Simulation summary

Crystal, Space group, System, Method, Remark, Result, experimental value
Y3InN4, R-3m, -, LAK, doubtful: it includes the strain energy of another functional's geometry, formation energy -1.38 eV per atom, -
Ge2Si5C5, Cm, at 8 GPa, r2SCAN, "doubtful: the cells may differ in a second way, such as a distortion that only some of them made, so their differences needn't come from the stated change", ΔV/V0 -10.85 %, -
Bi2GeTe4, -, freestanding sheet, rev-vdW-DF2, -, conduction-band effective mass 0.11 mₑ, -
marcasite-type RuSb2, -, "+2% biaxial strain in the (001) plane, other dimensions held", PBEsol, -, min. optical phonon freq. at Γ (imag. as negative) 85.74 1/cm, -
ScIn2GaN4, Cm, -, HSE06, -, calculated E_gap 2.10 eV, -
GePt4Si3, Cmc2_1, +0.5% biaxial strain in the (001) plane, PET-OMAD-S (machine-learned potential), -, strain-induced change in total energy 0.525 meV per atom; direction-averaged in-plane stress σip (positive for tension) 1.043 GPa, -
CdZnSSe, P3m1, -0.8% uniaxial strain along [0001], r2SCAN, -, calculated direct band gap 1.179 eV, "Cd0.5Zn0.5S0.5Se0.5 (wurtzite, P63mc): band gap = 2.43 eV (film, 300 K, optical transmission)"
Ta2MoCd intermetallic, Fm-3m, -, PET-OMAD-S (machine-learned potential), without LO-TO splitting, highest optical phonon frequency at Γ 195 1/cm, -
hafnium tantalum carbide (Hf6TaC7), R-3m, -, PBE, -, density of states N(E) averaged over approximately EF ± 0.4 eV 0.190 states/eV per atom, -
GeSi, P6_3/mmc, +2.4% uniaxial strain along [11-20], PBEsol, -, min. optical phonon freq. at Γ (imag. as negative) 57.84 1/cm, -
CdI2-type I2Mg, -, -0.8% biaxial strain in the (0001) plane, r2SCAN+D3(BJ), without LO-TO splitting, highest optical phonon frequency at Γ 270 1/cm, -
wurtzite BN, -, +3.38% shear strain between [1-100] and [11-20], PBEsol, without LO-TO splitting, highest optical phonon frequency at Γ 1120 1/cm, "unstrained BN (hexagonal, AA' stacking, P63/mmc): highest zone-centre phonon = 1367 cm⁻¹ (infrared spectroscopy)"
yttrium gallium aluminum nitride (YGaAlN3), P3m1, -, PBE, -, calculated E_gap 1.09 eV, -
ReSeTe, -, "sheet, on the lattice of WSeTe", PBEsol, -, density of states N(E) averaged over approximately EF ± 0.2 eV 1.149 states/eV per atom, -
Al3As3GaP, Pm, -, mBJ, -, calculated E_gap 1.95 eV, -
Pd2Na, P63/mmc, -1.2% biaxial strain in the (0001) plane, PET-MAD-S 1.6 (machine-learned potential), -, cell volume per atom 17.5 Å3/atom, -